magnesium germanium nitride [No. 160] by DFT (PBEsol) → lattice constant a 3.200 Å, lattice constant c 16.20 Å, density 4.334 g/cm³, mean distance to the nearest neighbour 1.876 Å; vs expt.: MgGeN2 (Pna21): density = 4.41 g/cm³ (X-ray density, X-ray powder diffraction)
selenium(IV) oxide [No. 26], (001) in-plane biaxial strain of +2% by PBE+D3(BJ) → lattice constant a 5.256 Å, lattice constant b 4.641 Å, lattice constant c 7.386 Å, density 4.090 g/cm³, mean distance to the nearest neighbour 1.705 Å, shortest distance from Se to its first shell of neighbours 1.636 Å; vs expt.: unstrained SeO2 (selenolite, P42/mbc): density = 4.16 g/cm³ (calculated from X-ray cell)
AlSc4N5 [No. 166], (0001) in-plane biaxial strain of -2.4% by DFT (PBE) → lattice constant a 3.062 Å, lattice constant c 38.62 Å, density 4.398 g/cm³, mean distance to the nearest neighbour 2.177 Å, shortest distance from Al to its first shell of neighbours 2.101 Å, longest distance from Al to its first shell of neighbours 2.101 Å
sinoite (disilicon dinitride oxide), (100) in-plane biaxial strain of +2% by DFT (PBEsol) → lattice constant a 8.848 Å, lattice constant b 5.631 Å, lattice constant c 4.965 Å, density 2.690 g/cm³, mean distance to the nearest neighbour 1.676 Å, shortest distance from O to its first shell of neighbours 1.631 Å; vs expt.: Si2N2O (Cmc21): a = 8.891, b = 5.478, c = 4.83 Å (diffraction, on the paper's own axes); unstrained Si2N2O (orthorhombic, Cmc21): density = 2.81 g/cm³ (theoretical density)
CdPb3SSe3 [No. 160], (0001) in-plane biaxial strain of +2% by DFT (PBEsol) → lattice constant a 4.286 Å, lattice constant c 40.05 Å, density 7.841 g/cm³, mean distance to the nearest neighbour 2.949 Å, shortest distance from Cd to its first shell of neighbours 2.872 Å, longest distance from Cd to its first shell of neighbours 2.873 Å
WCoP [No. 62] by DFT (PBE) → lattice constant a 5.785 Å, lattice constant b 3.753 Å, lattice constant c 6.748 Å, density 12.41 g/cm³, mean distance to the nearest neighbour 2.252 Å, shortest distance from P to its first shell of neighbours 2.186 Å
AlGaN2 [No. 31] by DFT (PBE) → lattice constant a 3.172 Å, lattice constant b 5.495 Å, lattice constant c 5.136 Å, density 4.627 g/cm³, mean distance to the nearest neighbour 1.915 Å, shortest distance from Al to its first shell of neighbours 1.895 Å
In5As3Sb2 [No. 119], (001) in-plane biaxial strain of -0.8% by DFT (PBEsol) → lattice constant a 4.405 Å, lattice constant c 31.44 Å, density 5.674 g/cm³, mean distance to the nearest neighbour 2.694 Å, shortest distance from Sb to its first shell of neighbours 2.783 Å, longest distance from Sb to its first shell of neighbours 2.786 Å
SnSi3CGe3 [No. 8], (001) in-plane biaxial strain of -1.5% by DFT (PBE) → lattice constant a 7.631 Å, lattice constant b 7.565 Å, lattice constant c 6.568 Å, density 4.595 g/cm³, mean distance to the nearest neighbour 2.149 Å, shortest distance from Ge to its first shell of neighbours 2.378 Å
cubic antiperovskite Na3OCl by DFT-LDA → lattice constant a 4.386 Å, density 2.370 g/cm³, mean distance to the nearest neighbour 2.375 Å, shortest distance from Cl to its first shell of neighbours 3.101 Å, longest distance from Cl to its first shell of neighbours 3.101 Å; vs expt.: a = 4.492 Å (295 K, powder X-ray diffraction)
Li4Ag3VO6 [R3] by PBE+U → lattice constant a 6.462 Å, lattice constant c 14.51 Å
ZnCs4Cl6 [No. 229], under 3 GPa by DFT (PBEsol) → lattice constant a 9.063 Å, density 3.612 g/cm³, mean distance to the nearest neighbour 2.757 Å, shortest distance from Cs to its first shell of neighbours 3.213 Å, longest distance from Cs to its first shell of neighbours 3.213 Å, change in volume -15.52 %
Ti2ZrNbGe2Si6 [C222], +0.8% biaxial strain in the (010) plane by DFT (PBEsol) → lattice constant a 4.937 Å, lattice constant b 8.670 Å, lattice constant c 8.494 Å, density 5.422 g/cm³, mean distance to the nearest neighbour 2.582 Å, shortest distance from Nb to its first shell of neighbours 2.603 Å
Al2Ga6Te3Se3S2 [Pm], at 6 GPa by r2SCAN+D3(BJ) → lattice constant a 6.427 Å, lattice constant b 3.728 Å, lattice constant c 15.21 Å, density 5.267 g/cm³, mean distance to the nearest neighbour 2.401 Å, shortest distance from Se to its first shell of neighbours 2.412 Å
PtSiCSn [No. 160], under 8 GPa by rev-vdW-DF2 → lattice constant a 3.059 Å, lattice constant c 21.71 Å, density 10.02 g/cm³, mean distance to the nearest neighbour 2.068 Å, shortest distance from Sn to its first shell of neighbours 2.207 Å, longest distance from Sn to its first shell of neighbours 2.207 Å
NbZrPb2O6 [No. 123], under 4 GPa by r2SCAN meta-GGA → lattice constant a 5.772 Å, lattice constant c 4.085 Å, density 8.472 g/cm³, mean distance to the nearest neighbour 2.188 Å, shortest distance from O to its first shell of neighbours 1.995 Å, longest distance from O to its first shell of neighbours 2.087 Å